Simulation summary

* intermetallic CoCuAl(110) slab [F-43m], 3.9 Å thick: PBE avg. NN distance r_NN 2.395 Å, distance between the top and bottom atomic planes of the slab 2.706 Å, minimum nearest-neighbour distance 2.373 Å
* tungsten carbide (W6C5) [C2/m], (110) facet, 8.7 Å thick: PET-OMat-S (machine-learned potential) γ_surf 1.8 J/m^2
* wurtzite CdS [P63mc], (10-10) surface, 3.6 Å film: HSE06@PBE calculated band gap 2.9 eV; vs experiment: bulk CdS (wurtzite, P63mc): band gap 2.42 eV (at Γ)
* intermetallic NiAl5(100) slab [C2/m], 6.7 Å thick: PBE avg. NN distance r_NN 2.674 Å, distance between the top and bottom atomic planes of the slab 4.654 Å, minimum nearest-neighbour distance 2.629 Å
* scandium bismuth gallium oxide (ScBi2GaO6) [R3], germanium-on-bismuth substitution (site 1 of 2), site fraction 1/8: PBEsol total spin magnetic moment of the cell 0.998 Bohr magnetons, largest atomic spin magnetic moment 0.311 Bohr magnetons
* intermetallic NbCd3 [Pm-3m]: PBE mean density of states in a window of roughly ±0.2 eV centred on E_F 0.419 states/eV per atom, ⟨v_F⟩ 4.808 10⁵ m/s
* NbMoS2Se2 [P-6m2], neutral molybdenum vacancy defect, 24-atom host supercell, chemical potentials taken from the elemental phases: r²SCAN (remark: doubtful: it includes the strain energy of another functional's geometry) defect formation enthalpy ΔH_f 5.4 eV
* WGeSi [I4mm], (100) surface, 6.5 Å film: PBEsol work function 4.9 eV
* nickeline (NiAs) [P63/mmc], (11-20) facet, 5.4 Å thick: PBEsol work function 4.9 eV
* Ti6AlSiC4 [P-6m2]: r²SCAN mean density of states in a window of roughly ±0.4 eV centred on E_F 0.298 states/eV per atom
* barium strontium titanium oxide (BaSrTi2O6) [Cm], neutral interstitial oxygen, periodic cell with 30 atoms: PBE calculated widest gap in the density of states around E_F 1.867 eV, calculated ε(lowest unoccupied) − ε(highest occupied) 1.867 eV; vs experiment: Ba0.5Sr0.5TiO3 (alloy, Pm-3m): optical gap 3.2 eV (film, spin-coated at 8000 rpm on Si, annealed at 850 C, Tauc plot from reflectance)
* vanadium tungsten silicide (VWSi4) [Cmmm], (010) facet, 3.9 Å thick: PBEsol work function 4.4 eV
* platinum germanide (Pt2Ge) [P31m], gallium-on-germanium substitution (site 2 of 2), site fraction 1/9: WC (remark: doubtful: it includes the strain energy of another functional's geometry) energy of substitution -0.3 eV
* Zn3SeTe2(11-20) slab [P3m1], 8.5 Å thick: PBE γ_surf 0.2 J/m^2
* CdGeN2 [P3m1]: PBEsol heat of formation 0.2 eV/atom
* fcc Pt, neutral interstitial hydrogen atom, periodic cell with 27 atoms: LDA mean density of states in a window of roughly ±0.4 eV centred on E_F 1.480 states/eV per atom
* InGaN2 [Cm]: PW91 calculated minimum direct band gap 0.573 eV; vs experiment: In0.5Ga0.5N (alloy, wurtzite, P63mc): band gap 1.75 eV (film, 295 K, optical absorption)
* bismuth telluride (Bi2Te3), free-standing 2D crystal: HSEsol calculated widest gap in the density of states around E_F 1.320 eV, calculated ε(lowest unoccupied) − ε(highest occupied) 1.320 eV
* intermetallic CoCu(10-10) slab [P63/mmc], 8.5 Å thick: PBEsol γ_surf 2.1 J/m^2
* SnGe3I8 [R-3m]: LDA stiffness matrix element C44 5.70 GPa, highest phonon frequency at q = 0 for the cell used in the calculation 175.4 cm⁻¹, energy relative to the composition-weighted average of GeI2 and SnI2 in their R-3m forms 6.577 meV atom⁻¹, ν_VRH 0.289
* α-Ta2C(10-10) slab, 13.4 Å thick: LDA mean density of states in a window of roughly ±0.2 eV centred on E_F 0.617 states/eV per atom
* Pb3Si2C3 [P3m1], sheet, 1 layer: rev-vdW-DF2 heat of formation 0.6 eV/atom
* scandium aluminum nitride (Sc2AlN3) [I4/mmm]: r²SCAN compression modulus 219 GPa
* intermetallic ZrTiW12 [Cmmm]: r²SCAN density 17.05 g/cm^3, avg. NN distance r_NN 2.732 Å, cell length a 4.530 Å, b 31.74 Å, lattice parameter c 3.177 Å, average bond length from Ti to its 8 closest atoms 2.809 Å
* CdZn3SSe3 [R3m], neutral cadmium vacancy defect, periodic cell with 32 atoms: PBE+D4 (remark: doubtful: the moment doesn't fit the electron count, so bands are partly filled on this k-mesh) total spin magnetic moment of the cell 0.881 Bohr magnetons, largest atomic spin magnetic moment 0.090 Bohr magnetons
* In3P2As(11-20) slab [P3m1], 6.4 Å thick: LDA E_vac − E_CBM 4.7 eV
* niobium tungsten selenide (NbWSe4) [Pmmn]: LDA (remark: doubtful) mean density of states in a window of roughly ±0.4 eV centred on E_F 0.465 states/eV per atom
* Hf2ZrC3 [P2/m]: PET-OMat-S (machine-learned potential) heat of formation -1.0 eV/atom
* yttrium lutetium oxide (YLuO3) [R3c]: PBE V/N 14 Å^3/atom
* zinc-blende GaP: PBE+D3(BJ) V/N 21 Å^3/atom; vs experiment: volume 20.24 Å³/atom (diffraction)
* titanium niobium silicide (TiNbSi4) [F222], (110) facet, 4.1 Å thick: PET-MAD-S 1.6 (machine-learned potential) γ_surf 2.3 J/m^2
* intermetallic La3Sc, (0001)-oriented slab, approximately 8 Å thick, with Lu on the outermost La sites: AM05 (remark: doubtful) mean density of states in a window of roughly ±0.2 eV centred on E_F 2.030 states/eV per atom